First-principles data

| Compound | Symmetry | expt. | Functional | Volume per atom [A^3/atom] |
|---|---|---|---|---|
| Cs1 O8 Pt4 | R$\bar{3}$m, rhombohedral | - | HSE | 19 |
| KAsO3 | P-1 | KAsO3 (P21/c): volume = 17.39 Å³/atom (300 K, diffraction) | r²SCAN | 18 |